First-principles data

Q: What does DFT (r2SCAN) give for Ga2 Nd1 O6 Sm1 (P2$_1$/m, #11)?
A: The bulk modulus B$_0$ is 190 GPa.

Task: estimate the hybrid DFT (HSE06) result for O13 Sr6 Te2 (P1, #1).
Answer: theoretical minimum direct band gap 4.34 eV and theoretical fundamental gap including spin–orbit effects 4.26 eV

Task: estimate the DFT (r2SCAN) result for U4Hf5P10 (P-1).
Answer: maximum atomic magnetic moment μ$_{max}$ 2.06 μ_B, volume magnetization μ$_{0M}$ 0.00 T, absolute value of the spin polarization at E$_F$ 0.00 % and E(lowest non-FM order) − E(FM) -13 meV per magnetic atom

Q: What does r2SCAN+rVV10 give for Be1 Hg1 S2 (I$\bar{4}$2d, #122)?
A: The ρ is 5.99 g/cm3, the ΔE vs. competing phases is 41 meV per atom and the atomization energy per atom is 3.39 eV per atom.

Task: estimate the the study of adsorption in HSE06 (starting from r2SCAN's structures) result for a (10$\bar{1}$1)-oriented Ge1 In2 Ni3 surface (P6/mmm, #191).
Answer: hydrogen adsorption energy calculated with the HSE06 hybrid functional -0.20 eV, sulfur adsorption energy calculated with the HSE06 hybrid functional -0.91 eV and hydrogen adsorption energy minus sulfur adsorption energy with the HSE06 hybrid functional 0.71 eV

Task: estimate the DFT (r2SCAN) result for a $\mathrm{H_{i}}$ center in Al1 N2 Ti3 (P6$_3$/mmc, #194).
Answer: H binding energy (one added atom) 0.05 eV, ΔV on adding one H atom 1.3 Å3 and ΔM$_{tot}$ of the cell on adding one H atom 0.00 μ_B

Task: estimate the DFT (r2SCAN) result for the (10-14) surface of ThTaN3 (R3c).
Answer: surface energy γ 1.72 J m-2

Task: estimate the DFT (r2SCAN) result for the (001) surface of Tl9GaTi3O12 (P21).
Answer: IP 5.01 eV

Task: estimate the hybrid DFT (HSE06) result for GaCl3 (C2/m).
Answer: theoretical band gap 5.45 eV

Task: estimate the r2SCAN+rVV10 result for Cu1 Ir1 K4 Sn9 (Fmm2, #42).
Answer: modulus of rigidity 5 GPa and modulus of elasticity 13 GPa

Task: estimate the r2SCAN+rVV10 result for CO2 (I-42d).
Answer: average volume per atom 7.5 Å³/atom
In the lab, CO2 (Pa-3) shows a volume of 14.82 Å³/atom (150 K, diffraction).

Task: estimate the DFT (r2SCAN) result for Y2TeO6 (P212121).
Answer: modulus of rigidity 68 GPa and modulus of elasticity 175 GPa

Task: estimate the r2SCAN+rVV10 result for a $\mathrm{V_{Sb}}^{0}$ center in Ag2 La5 Sb1 (I4/mcm, #140).
Answer: total magnetic moment change ΔM upon vacancy formation -3.11 μ_B

Q: What does DFT (r2SCAN) give for Be2 S1 Se3 Zn2 (C2, #5)?
A: The modulus of rigidity is 43 GPa and the modulus of elasticity is 109 GPa.

Task: estimate the hybrid DFT (HSE06) result for O8 Th3 Zr1 (R$\bar{3}$m, #166).
Answer: theoretical band gap 5.60 eV

Task: estimate the vdW-DF-cx result for F1 K1 O1 Pb1 (F$\bar{4}$3m, #216).
Answer: formation energy per atom -1.87 eV per atom